Task: estimate the HISS+SOC result for CsBrF6 in R-3m (+2.25% biaxial strain in the (11-20) plane).
Answer: calculated band gap 5.7 eV

Task: estimate the r2SCAN+SOC result for Sr2ZrTiN4 in P4mm.
Answer: calculated smallest direct gap 1.251 eV

Q: What does DFT-PBEsol give for chalcopyrite MgSiN2 in I-42d (+1.5% uniaxial strain along [110])?
A: The volume is 11 Å³/atom.

Q: What does DFT-PBEsol give for V7Ge in Pm-3?
A: The bulk modulus is 198 GPa.

Q: What does DFT (r2SCAN) give for SrAu2Zn in R-3m?
A: The density is 9.698 g/cm³, the mean distance to the nearest neighbour is 2.826 Å, the lattice constant a is 4.526 Å and the mean distance from the Au site to its 7 nearest neighbours is 2.852 Å.

Task: estimate the PET-MAD-S 1.6 (machine-learned potential) result for Pb2Zn2SeSTe2 in Pm.
Answer: bulk modulus 37 GPa

Q: What does DFT-PBEsol give for Sn2PbS2I2 in C2/m (remark: doubtful)?
A: The mean electronic relative permittivity is 9.891 and the long-wavelength refractive index (mean over directions) is 3.145.

Q: What does DFT (r2SCAN) give for BaMg2O3 in Immm (at 8 GPa)?
A: The lowest optical phonon at the zone centre (negative if imaginary) is 131.4 cm⁻¹, the mean lattice thermal conductivity at 300 K is 15.04 W/(m K) and the mean lattice thermal conductivity at 300 K with a single isotope of each element is 15.40 W/(m K).

Task: estimate the SCAN result for LuWN3 in R3c.
Answer: calculated smallest direct gap 1.985 eV

Q: What does DFT (r2SCAN) give for CoCuTi2 in Imm2?
A: The formation energy is -0.1 eV/atom.

Task: estimate the DFT (r2SCAN) result for MgCd2S3 in P-3m1 (-1.5% biaxial strain in the (0001) plane).
Answer: volume 19 Å³/atom

Q: What does DFT (LDA) give for Ge4Se3Te in Cmmm (remark: without LO-TO splitting)?
A: The highest zone-center phonon frequency is 192 cm-1.

Task: estimate the HISS result for MoAl in Cmcm.
Answer: lowest optical phonon at the zone centre (negative if imaginary) -40.53 cm⁻¹

Q: What does SOGGA give for HfZnNiAl in P63mc?
A: The formation energy is -0.5 eV/atom.

Q: What does PET-OMat-S (machine-learned potential) give for Ga2AlBP4 in R3m (-2.25% biaxial strain in the (11-20) plane)?
A: The volume is 18 Å³/atom.

Q: What does rVV10 give for WV2S2Se4 in Cm?
A: The volume is 20 Å³/atom.

Task: estimate the N12 result for MgIn2 in R32 (remark: doubtful).
Answer: density of states within about 0.2 eV of the Fermi level 0.397 states/eV per atom

Task: estimate the WC result for LiTaOsSi in F-43m.
Answer: calculated smallest direct gap 1.712 eV

Q: What does mBEEF give for Ta2GeC in R3m?
A: The volume is 14 Å³/atom.

As measured, TiGe2 (Fddd) has a volume of 15.97 Å³/atom (diffraction).
Task: estimate the CHGNet 0.3.0 (machine-learned potential) result for C54 TiGe2 in Fddd.
Answer: volume 16 Å³/atom

Q: What does DFT-PBEsol give for Ta2ZrN3 in P63/mmc?
A: The volume is 11 Å³/atom.

Task: estimate the DFT-PBEsol result for MgScNO in Pmma.
Answer: hole mass (harmonic mean over directions) 0.557 m_e, shear modulus (Hill average) 62.23 GPa, Young's modulus (Hill average) 162.8 GPa, Poisson's ratio (Hill average) 0.308 and longitudinal speed of sound in a polycrystal 8.161 km/s

Q: What does DFT-PBEsol give for AgPS3 in Immm?
A: The formation energy is 0.0 eV/atom.

Q: What does DFT-PBEsol give for ZrSe in P63mc?
A: The energy relative to the P-6m2 structure is 606.3 meV/atom.

Q: What does DFT (r2SCAN) give for Pb5Sn3Se8 in R-3m (on the lattice of Cd5Sn3Se8) (remark: without LO-TO splitting)?
A: The highest zone-center phonon frequency is 184 cm-1.

In the lab, LiInTe2 (tetragonal, I-42d) shows a band gap of 1.5 eV (direct).
Q: What does r2SCAN+rVV10 give for LiInTe2 in P-3m1?
A: The calculated smallest direct gap is 1.189 eV.

Q: What does PET-OMat-S (machine-learned potential) give for In4N2PBi in P3m1 (remark: doubtful: the cell is unstable against strain in DFT)?
A: The bulk modulus is 54 GPa.

Measurements on unstrained Rh (phase not stated) find a band gap of 0 eV (a metal, no gap).
Q: What does DFT (r2SCAN) give for Rh in P63/mmc (+2% biaxial strain in the (0001) plane, other dimensions held)?
A: The calculated band gap is 0.0 eV.

Q: What does BLYP+D3(BJ) give for SrCaNI in R3m?
A: The calculated band gap is 2.3 eV.

Q: What does DFT-PBEsol give for ScPdAg in Cmcm (+3% shear strain between [010] and [100])?
A: The density of states within about 0.2 eV of the Fermi level is 0.482 states/eV per atom, the energy relative to the unstrained cell is 3.019 meV/atom and the shear stress is 1.912 GPa.

Task: estimate the DFT (r2SCAN) result for Zr3Ga in P63/mmc (remark: without LO-TO splitting).
Answer: highest zone-center phonon frequency 230 cm-1

Q: What does SevenNet-l3i5 (machine-learned potential) give for LiZnGe in F-43m?
A: The formation energy is 0.1 eV/atom.